crystal	symmetry	system	observed	theory	remark	result
YSc2Ga2N5	I4mm	-	-	revTPSS	-	calculated energy band gap 0.21 eV
AuSn2	I4/mmm	-	AuSn2 (Pbca): volume 23.88 Å³/atom (diffraction)	TPSS	-	volume per atom 23.4 Å3/atom
ordered In0.5Ga0.5P	P3m1	-	In0.5Ga0.5P (alloy, F-43m): electron mass 0.092 m_e (film, optically detected cyclotron resonance)	GGA-PBE	-	CBM effective mass 0.07 m_0
PbSiCSn	P3m1	-	-	PET-MAD-S 1.6 (machine-learned potential)	-	Hill-averaged shear modulus GH 11.75 GPa; Hill-averaged Young's modulus 33.09 GPa; elastic modulus C11 92.36 GPa; elastic modulus C12 32.98 GPa; elastic modulus C13 48.87 GPa; elastic modulus C33 95.24 GPa
GeSi2N4	Pm	at 4.5 GPa	-	GGA-PBEsol	-	CBM effective mass 0.43 m_0
21R-SiC	R3m	+1% biaxial strain in the (0001) plane	-	PET-MAD-S 1.6 (machine-learned potential)	-	elastic strain energy 3.518 meV per atom; average in-plane normal stress (+ tensile, − compressive) 5.323 GPa
Ag6MnO4	P6_3mc	-	-	GGA-PBEsol	-	volume per atom 14.6 Å3/atom
GaAl7N8	P3m1	at 1.5 GPa	-	GLLB-SC	-	CBM effective mass 0.35 m_0
half-Heusler MgCuSb	-	+0.75% (001) biaxial strain	-	GGA-PBE	-	mean density of states in a window of roughly ±0.2 eV centred on EF 0.154 states/eV per atom; ⟨vF⟩ 6.535 10⁵ m/s; elastic strain energy 0.652 meV per atom; average in-plane normal stress (+ tensile, − compressive) 0.779 GPa
WSSe	P-6m2	+0.8% biaxial strain in the (0001) plane	-	PET-MAD-S 1.6+D3(BJ) (machine-learned potential)	-	volume per atom 19.5 Å3/atom
iron(II) selenide	-	2D sheet, uniaxial strain of -2% parallel to the shortest primitive vector	-	GGA-PBE	doubtful; without LO-TO splitting	highest optical phonon frequency at Γ 335 cm^-1
Sr2RuPbO6	I4/m	-	-	GGA-PBE	doubtful: it includes the strain energy of another functional's geometry	formation energy per atom -1.67 eV atom⁻¹
Pb2ZrSnO6	Amm2	-	-	GGA-PBEsol	-	formation energy per atom -2.03 eV atom⁻¹
Si3GeSn2	Imm2	+0.5% (001) biaxial strain	-	GGA-PBEsol	doubtful: the gap is so narrow that the bands may be crossed or inverted	calculated minimum direct band gap 0.145 eV
Pb3HfTi2O9	P4mm	-	-	HSEsol	-	calculated minimum direct band gap 3.210 eV
ordered WS0.25Se1.75	P3m1	-	-	PBE+D3(BJ)	-	formation energy per atom -0.60 eV atom⁻¹
LiZnP	F-43m	-	-	GLLB-SC	-	calculated minimum direct band gap 2.735 eV
cubic PbVO3	Pm-3m	spins alternating (111) planes	-	HSE03	-	highest spin moment of any atom 0.678 μ_B
SrCaAl2O6	P4/mmm	-	-	CHGNet 0.3.0 (machine-learned potential)	-	volume per atom 10.9 Å3/atom
TiLi2Al	Fm-3m	-	-	r²SCAN	-	formation energy per atom 0.09 eV atom⁻¹
CaZn3O4	Amm2	-	-	rigid-ion Morse (force field)	-	K0 110 GPa
hexagonal Ni2In	P6_3/mmc	-	-	GGA-PBEsol	-	formation energy per atom 0.00 eV atom⁻¹
ordered GaSb0.25As0.75	P-43m	in the unit cell of In4SbAs3	GaSb0.25As0.75 (alloy, F-43m): band gap 1.08 eV (film, 300 K, photoemission)	PBEsol0	doubtful: the run may have ended in a false, metastable or unconverged electronic or spin state	calculated energy band gap 0.00 eV
NbNi3	Pm-3m	-	NbNi3 (Pmmn): volume 12.32 Å³/atom (diffraction)	RPBE	-	volume per atom 12.8 Å3/atom